fcc Cu | r²SCAN | elastic modulus C$_{44}$ 91.70 GPa | ν$_{H}$ 0.343 | polycrystalline longitudinal sound velocity 5.102 km/s | S-wave velocity of the polycrystalline material 2.494 km/s | Debye temperature from elastic wave velocities 369.8 K [observed: C44 75.39 GPa (single crystal, 300 K), Poisson's ratio 0.35 (annealed), longitudinal speed of sound 4600 m/s (293 K), transverse speed of sound 2325 m/s (298 K, annealed), Debye temperature 345 K (approximate)]
Sn$_{2}$CGe (space group P3m1, trigonal) | PET-OMat-S (machine-learned potential) | elastic modulus C$_{44}$ 31.06 GPa
ordered Zn$_{0.75}$Hg$_{0.25}$Te (space group P6$_{3}$mc, hexagonal) | Stillinger-Weber (force field) | elastic modulus C$_{44}$ 16.79 GPa
Al$_{4}$As$_{3}$Bi (space group P3m1, trigonal) | GGA-PBEsol (remark: doubtful) | elastic modulus C$_{44}$ 23.94 GPa | ν$_{H}$ 0.355 | polycrystalline longitudinal sound velocity 4.435 km/s | S-wave velocity of the polycrystalline material 2.105 km/s | Debye temperature from elastic wave velocities 241.3 K
Si$_{7}$C$_{3}$Ge$_{4}$ (space group R3m, rhombohedral) | PET-OMat-S (machine-learned potential) | elastic modulus C$_{44}$ 51.02 GPa | ν$_{H}$ 0.270 | Vickers hardness predicted by an empirical model 7.825 GPa | polycrystalline longitudinal sound velocity 6.588 km/s | S-wave velocity of the polycrystalline material 3.697 km/s | Debye temperature from elastic wave velocities 482.4 K
fluorite-type CoSi2 (space group Fm-3m) | GGA-PBEsol | elastic modulus C$_{44}$ 93.17 GPa [observed: C44 84 GPa (single crystal, 298 K, ultrasonic)]
ordered AlP$_{0.75}$As$_{0.25}$ (space group R3m, rhombohedral) | GFN1-xTB (tight binding) | elastic modulus C$_{44}$ 30.89 GPa
ordered InSe$_{0.5}$S$_{0.5}$ (space group P6$_{3}$mc, hexagonal) | PET-MAD-S 1.6+D3(BJ) (machine-learned potential) | elastic modulus C$_{44}$ 9.60 GPa | ν$_{H}$ 0.279
Mg4As2Te (space group P-6m2) | GGA-PBEsol | elastic modulus C$_{44}$ -4.87 GPa
SnAs (space group Fm$\bar{3}$m, cubic), at the lattice parameters of SnSb | DFT-LDA | elastic modulus C$_{44}$ 23.67 GPa | ν$_{H}$ 0.151 | polycrystalline longitudinal sound velocity 3.274 km/s | S-wave velocity of the polycrystalline material 2.099 km/s | Debye temperature from elastic wave velocities 226.0 K
GaAuCa$_{2}$O$_{4}$ (space group P4/mmm, tetragonal) | MACE-MPA-0 (machine-learned potential) | elastic modulus C$_{44}$ 9.25 GPa
ordered In$_{0.8}$Al$_{0.2}$Sb (space group R3m, rhombohedral) | PET-OMAD-S (machine-learned potential) | elastic modulus C$_{44}$ 18.98 GPa